Sr3BaHF7 (space group No. 38) was studied in DFT (PBEsol), where its E_f equals -3.48 eV per atom.

Within WC, N_i× in α-Si3N4 (space group No. 159) (supercell size: 28 atoms) is found to have a net spin magnetic moment per cell of 1 μ_B and a highest spin moment of any atom of 0.239 μ_B.

Within DFT (PBEsol), V_Sn× in TiSnO4 (space group No. 31) (supercell size: 24 atoms) is found to have an average outward breathing displacement of the defect's nearest neighbours of 0.132 Å and a max. displacement of host atoms of 0.317 Å.

an ordered Sn0.5Si0.5O2(010) slab (space group No. 65) (9.7 Å slab) was studied in DFT (PBEsol), where its IP equals 7.02 eV.

an α-cristobalite GeO2(001) slab (11.0 Å slab) was studied in HSE03, where its computed E_g equals 3.44 eV. When bulk GeO2 (rutile, P42/mnm) is measured, the band gap is 4.68 eV.

Within RPBE, InGaNAs (space group No. 156) is found to have a DOS within ~0.2 eV of E_F of 0.304 states/eV per atom and a ⟨v_F⟩ of 4.312 10⁵ m/s.

A neutral Al vacancy in Y2ScAlO6 (space group R-3) (40-atom cell) was studied in DFT (PBEsol), where its net spin magnetic moment per cell equals 2.918 μ_B and its highest spin moment of any atom equals 0.220 μ_B.

Within DFT (PBEsol), Nb substituting for Cr in HfCr3N4 (space group Pm-3m) (1 in 12) (remark: not the ground state) is found to have a spin polarization near E_F of 30.11 % and a highest spin moment of any atom of 2.310 μ_B.

an ordered In0.5Al0.5As0.5Sb0.5(11-20) slab (space group No. 160) (8.8 Å slab) was studied in DFT (PBEsol), where its computed E_g equals 0.90 eV.

In substituting for Ag (next to 12 Ag) in LiAg7 (space group Fm-3m) (3.57% In) was studied in vdW-DF-cx, where its DOS within ~0.4 eV of E_F equals 0.273 states/eV per atom.

Within DFT-LDA, a MnP-type RuP(100) slab (11.0 Å slab) is found to have a computed E_g of 0.00 eV.

Within SevenNet-l3i5 (machine-learned potential), the (110) surface of cubic BAs (space group F-43m) (11.9 Å film) is found to have a surface energy σ of 1.01 J/m².

Within DFT (PBEsol), a neutral Cu vacancy in delafossite CuScO2 (space group R-3m) (28-atom cell) (remark: doubtful) is found to have a net spin magnetic moment per cell of 1 μ_B and a highest spin moment of any atom of 0.129 μ_B.

Within r2SCAN meta-GGA, a monoclinic ZrO2(001) slab (space group No. 14) (10.6 Å slab) (remark: doubtful: the cells may differ in a second way, such as a distortion that only some of them made, so their differences needn't come from the stated change) is found to have a surface energy σ of 1.58 J/m². Experimentally, ZrO2 (monoclinic, P21/c) has a mean surface energy of 2.9 J/m² (surface enthalpy, hydrated surface, averaged over facets, calorimetry on nanoparticles).

Within PET-MAD-S 1.6 (machine-learned potential), Pt3AuBi2Sn2 (space group P3m1) is found to have a B_0 of 96 GPa.

The (110) surface of zinc-blende ZnS (space group F-43m) (7.6 Å film) was studied in DFT (PBEsol), where its E_vac − E_CBM equals 3.58 eV. Experimentally, it has an electron affinity of 3.8 eV ((110) face, photoemission ionisation energy minus band gap).

Within GFN1-xTB (tight binding), Ge_i× in ordered Sn0.5Si2Ge1.5C (space group No. 8) (supercell size: 30 atoms) is found to have a DOS within ~0.4 eV of E_F of 0.102 states/eV per atom.

an ordered Hf0.8Ti0.2N(110) slab (space group No. 139) (8.9 Å slab) was studied in DFT (PBEsol), where its work function Φ equals 2.25 eV.

Within SCAN, a neutral Te-on-Pt antisite (next to 3 Pt and 3 Te) in Pt2Te3 (space group C2/m) (30-atom cell) is found to have a DOS within ~0.4 eV of E_F of 0.372 states/eV per atom.

ordered AgGaS1.5Te0.25Se0.25 (space group No. 1) was studied in PBEsol+D3(BJ), where its electron band mass equals 0.10 m0.

A 2D slab of MnPSe3 (space group No. 12) (thickness 1 layer) was studied in DFT-LDA, where its DOS within ~0.2 eV of E_F equals 0.425 states/eV per atom, its spin polarization near E_F equals 52.18 % and its highest spin moment of any atom equals 3.952 μ_B.

The (10-10) surface of NiAs-type CrTe (space group P63/mmc) (10.5 Å film) was studied in CHGNet 0.3.0 (machine-learned potential), where its surface energy σ equals 0.16 J/m².

Within DFT (PBE), a CoNi2Si6(10-10) slab (space group No. 164) (13.0 Å slab) is found to have a DOS within ~0.2 eV of E_F of 0.308 states/eV per atom.

VMo3Te8 (space group No. 6) was studied in r2SCAN meta-GGA, where its DOS within ~0.4 eV of E_F equals 0.357 states/eV per atom.

The (001) surface of anatase HfO2 (space group I41/amd) (7.8 Å film) was studied in HSE06@PBE, where its E_vac − E_CBM equals 1.63 eV. In experiments on HfO2 (phase not stated), the electron affinity is 2.7 eV.

Y2ClF (space group R3m) was studied in DFT-LDA (remark: doubtful: it includes the strain energy of another functional's geometry), where its E_f equals -2.22 eV per atom.

a V2CN(110) slab (space group No. 123) (8.3 Å slab) was studied in r2SCAN meta-GGA (remark: doubtful: it includes the strain energy of another functional's geometry), where its surface energy σ equals 1.32 J/m².

Within optB88-vdW, Pt_Ag in MgAg (space group No. 123) (+1.5% (001) epitaxial strain, dopant fraction 1/16) (remark: doubtful: it includes the strain energy of another functional's geometry) is found to have a substitution energy E_sub of -1.23 eV.

V_Ge× (4-fold site) in ordered Ge2.5Si0.5N4 (space group No. 216) (supercell size: 28 atoms, reference: pure elements) was studied in MACE-MPA-0+D3(BJ) (machine-learned potential), where its E_form equals 6.71 eV.

Within rev-vdW-DF2, In3GaSe3S (space group Cm) is found to have an electron band mass of 0.09 m0.

A 2D slab of CrOCl was studied in HSE06 hybrid DFT, where its highest spin moment of any atom equals 2.497 μ_B.

a Ge(10-11) slab (space group No. 194) (9.3 Å slab) was studied in SCAN, where its DOS within ~0.2 eV of E_F equals 0.405 states/eV per atom.